Calculated properties

When K2NaBi (space group F-43m) (on the lattice of K2NaSb) is calculated with hybrid DFT (HSE06), the calculated band gap is 0.77 eV.

We ran hybrid DFT (HSE06) on AgHI2 (space group I4/mcm) and found that its calculated band gap is 2.01 eV.

When InGa2Al3Sb6 (space group P3m1) (+2% biaxial strain in the (11-20) plane, other dimensions held) is calculated with r²SCAN50, the calculated band gap is 2.53 eV.

When Cu2ZnSiS4 (space group Pc) (-1.2% biaxial strain in the (100) plane) is calculated with DFT (PBEsol), the calculated band gap is 1.69 eV. Measurements on unstrained Cu2ZnSiS4 (wurtz-stannite, Pmn21) find a band gap of 2.97 eV (300 K, indirect).

When Ti2Ru4IrAl3 (space group P4mm) is calculated with hybrid DFT (HSE06), the calculated band gap is 0.00 eV.

When Tl2HSeBr (space group P21/m) is calculated with DSH, the calculated band gap is 2.70 eV.

We ran r²SCAN+rVV10 on Pb3GeSe8 (space group P2/m) and found that its calculated band gap is 0.00 eV.

When BeCd3SeTe3 (space group R3m) is calculated with hybrid DFT (HSE06), the calculated band gap is 1.36 eV.

We ran DFT (PBEsol) on Ti6AlSiC4 (space group P-6m2) and found that its calculated band gap is 0.00 eV.

When MgCd2S3 (space group P3m1) is calculated with DFT (LDA), the calculated band gap is 1.58 eV.

We ran DFT (r2SCAN) on zinc-blende CdTe (space group F-43m) and found that its calculated band gap is 1.16 eV. In experiments on it, the band gap is 1.5 eV (bulk).

We ran hybrid DFT (HSE06) on ScMnNiRh (space group Pmmm) and found that its calculated band gap is 0.00 eV.

We ran SG4 on Mn2FeNi (space group Pmm2) (at 2 GPa) and found that its calculated band gap is 0.00 eV.

When PdGeTe (space group F-43m) is calculated with DFT (r2SCAN), the calculated band gap is 0.00 eV.

We ran hybrid DFT (HSE06) on LaSb2O4Cl (space group P4/mmm) (on the lattice of LuSb2O4Cl) and found that its calculated band gap is 1.43 eV.

We ran DD-RSH-CAM on Na4OBr2 (space group I4/mmm) and found that its calculated band gap is 5.25 eV.

When Cs2ZrCl6 (space group P-3m1) (+1% uniaxial strain along [1-100]) is calculated with hybrid DFT (HSE06), the calculated band gap is 5.04 eV. Measurements on Cs2ZrCl6 (Fm-3m) find an optical gap of 4.77 eV (nanostructure, UV-visible absorption onset).

When BaLaCuS2Te (space group Cmcm) is calculated with RS-DDH, the calculated band gap is 1.87 eV.

When LaPdMnGe2 (space group I-4m2) (+2% biaxial strain in the (110) plane, other dimensions held) is calculated with r²SCAN+rVV10, the calculated band gap is 0.00 eV.

When CdMn2ZrO6 (space group R3) is calculated with hybrid DFT (HSE06), the calculated band gap is 2.09 eV.

We ran r²SCAN+SOC on hexagonal LiIO3 (+1.6% biaxial strain in the (0001) plane, other dimensions held) and found that its calculated band gap is 4.28 eV. When unstrained LiIO3 (P63) is measured, the band gap is 4.0 eV (298 K).

We ran WC on BaCu4P2 (space group Cmmm) and found that its calculated band gap is 0.00 eV.

We ran HSEsol+SOC on In3AlN2SbP (space group Cm) and found that its calculated band gap is 0.00 eV.

When Zn2SnSiO6 (space group R3) is calculated with hybrid DFT (HSE06), the calculated band gap is 4.32 eV.